Formula; Space group; Case; Functional; Result; experiment
Fe2NiPd; P4/mmm; -; r²SCAN; "largest atomic moment 3.11 μB; magnetisation 1.64 T; size of the spin polarisation at Fermi level 54 %; lead of parallel spins over the best other order 131 meV per magnetic atom"; -
Rb2Sr4PbBi2; P-3m1; -; HSE; calculated least direct gap 0.93 eV; -
double perovskite Nd2NiRuO6; -; -; r²SCAN; formation energy -2.47 eV per atom; -
NbNi5Te2; I4/mmm; compare: mixture; DFT-LDA; "volume in LDA 15.36 Å³ per atom; formation energy in LDA -0.272 eV per atom"; -
AlCrO3; R3c; -; r2SCAN+rVV10; net magnetic moment 0.60 μB per atom; -
cementite (triiron carbide); -; -; r²SCAN; "largest atomic moment 2.45 μB; magnetisation 2.12 T; size of the spin polarisation at Fermi level 46 %; lead of parallel spins over the best other order 130 meV per magnetic atom"; saturation magnetisation = 1.24 T (293 K)
KMn(CO3)F; P-6c2; -; r2SCAN+U; formation energy -2.19 eV per atom; -
BeMnAl2O6; P2_1; -; r2SCAN+U; net magnetic moment 0.00 μB per atom; -
WO2(TeO3); C2; -; r2SCAN+D4; volume 13.6 Å³ per atom; -
YZnF5; I-4m2; -; GGA-PBE; net magnetic moment 0.00 μB per atom; -
Pt3Au; Pm-3m; -; r²SCAN; "density 20.57 g/cm³; energy above competing phases 49 meV/atom; cohesive energy 5.07 eV/atom; states at Fermi level 0.85 per eV per atom"; -
2D layered perovskite caesium antimony iodide; -; -; r2SCAN+rVV10; "density 4.69 g/cm³; energy above competing phases -46 meV/atom; cohesive energy 2.53 eV/atom"; -
Rb2MnGeCl6; Fm-3m; transition: Néel; PBE force theorem, Monte Carlo; Néel temperature by the force theorem 37 K; -
cubic Laves phase ScCo2; -; non-spin-polarized; r²SCAN; volume 13.0 Å³ per atom; ScCo2 (Fd-3m): volume = 13.63 Å³/atom (diffraction)
Na3Pb4Sn; I4_122; non-spin-polarized; r²SCAN; formation energy -0.17 eV per atom; -
Gd2LuCoS6; P2_1/c; -; r²SCAN; formation energy -1.79 eV per atom; -